DFT results

crystal & space group & case & functional & remark & computed bandgap [eV] & expt. \\
\hline
AuCoMn$_{2}$ & P4/mmm & under +5.4% shear between [110] and [001] & GGA-PBE & not the ground state & 0.0 & - \\
Ag$_{2}$InNi & P3m1 & at a pressure of 4 GPa & RPBE & - & 0.0 & - \\
MoS$_{4}$Ti & P$\bar{6}$m2 & (0001) in-plane biaxial strain of -1.5% & PBE+D3(BJ) & - & 0.0 & - \\
AlN$_{3}$ScY & I4mm & - & GW (G0W0 from PBEsol) & - & 1.2 & - \\
AuPt & R$\bar{3}$m & - & PW91 & - & 0.0 & Au0.5Pt0.5 (alloy): band gap = 0 eV (metallic, no gap) \\
rock-salt BrCs & Fm$\bar{3}$m & - & GGA-PBE & - & 4.3 & BrCs (Pm-3m): band gap = 7.3 eV \\
Ba$_{3}$NSb & Pm$\bar{3}$m & in the unit cell of Sr$_{3}$NSb & PBE0 & - & 0.8 & - \\
AgBiCl$_{2}$O & Cmcm & - & HSE06@PBE & - & 2.6 & - \\
Ga$_{2}$NiPt & P4/mmm & - & AM05 & - & 0.0 & - \\
O$_{8}$SiSn$_{3}$ & Cmmm & - & r²SCAN & - & 2.0 & - \\
BaO$_{12}$Sb$_{4}$Sr & P2/m & +2.25% axial strain in the [100] direction & HSE06@PBE & - & 4.5 & - \\
Ge$_{2}$HfNbSi$_{2}$ & C2 & +1% axial strain in the [010] direction & WC & - & 0.0 & - \\
RhCo3Ni4Al8 & P4/mmm & - & DFT-LDA & - & 0.0 & - \\
CoMnPt$_{6}$ & P4mm & - & vdW-DF-cx & - & 0.0 & - \\
NbO$_{4}$Sc & P$\bar{4}$m2 & - & HSE & - & 3.3 & NbO4Sc (monoclinic wolframite-type, P2/c): band gap = 4.8 eV (powder, UV-vis diffuse reflectance) \\
TeZn & P6$_{3}$mc & uniaxial ε_[11$\bar{2}$0] = +1.5%, ε$_{⊥}$ = 0 & HSE06@PBE & - & 2.1 & unstrained TeZn (F-43m): band gap = 2.3 eV (300 K) \\
Ba$_{2}$LaO$_{6}$Ta & C2/m & - & r²SCAN & - & 3.8 & - \\
MnNa$_{5}$O$_{5}$ & C2/c & ferromagnetic (001) planes stacked antiferromagnetically & GGA-PBEsol & - & 1.1 & - \\
RuFeTe4 & #10 & -1% [010] uniaxial strain & GGA-PBEsol & - & 0.0 & - \\
Cl$_{4}$MgZn & C2/m & (100) in-plane biaxial strain of +0.8% & HSE06@PBE & - & 5.8 & - \\
GaHO$_{2}$ & Pmn2$_{1}$ & in the unit cell of HInO$_{2}$ & GW (G0W0 from PBE) & - & 2.8 & GaHO2 (α, orthorhombic, Pnma): optical gap = 5.27 eV (direct allowed, sol-gel film on quartz annealed at 300 C, UV-VIS absorption) \\
Ga$_{3}$InS$_{4}$ & P3m1 & (0001) in-plane biaxial strain of +2% & PBEsol+D3(BJ) & - & 0.9 & - \\
CdCl$_{2}$ & Pnnm & in the unit cell of CaCl$_{2}$ & HSE06@PBE & - & 3.5 & unstrained CdCl2 (phase not stated): band gap = 6.7 eV (35 K, approximate, onset of interband transition above exciton peak, reflectance) \\
CoFeNi & P3m1 & in the unit cell of FeCoPd & r²SCAN & - & 0.0 & - \\
AlC$_{2}$GaTi$_{6}$ & P4/mmm & in the unit cell of Sc$_{6}$GaAlC$_{2}$ & r²SCAN & - & 0.0 & - \\
In2TeN & Ama2 & - & DFT-LDA & - & 0.3 & - \\
RuCoNi2Si8 & R3m & +0.75% shear strain between [1-100] and [0001] & GGA-PBE & - & 0.0 & - \\
Co$_{5}$RuTaTi & Pmm2 & - & r²SCAN+rVV10 & - & 0.0 & - \\
TiSi2-type Al$_{2}$Ru & - & uniaxial ε_[100] = +2%, ε$_{⊥}$ = 0 & GGA-PBEsol & doubtful: the gap is so narrow that the bands may be crossed or inverted & 0.1 & unstrained Al2Ru (Fddd): band gap = 0.3 eV (polycrystal, 95% dense, Arrhenius fit of resistivity above 500 K) \\
In$_{2}$PSb & R3m & - & HSEsol & - & 0.0 & - \\
GeSb$_{2}$Te$_{7}$Y$_{2}$ & P3m1 & - & rev-vdW-DF2 & - & 0.5 & - \\
HgS$_{2}$Zn & P3m1 & (0001) in-plane biaxial strain of +1.6% & DFT-LDA & - & 0.2 & - \\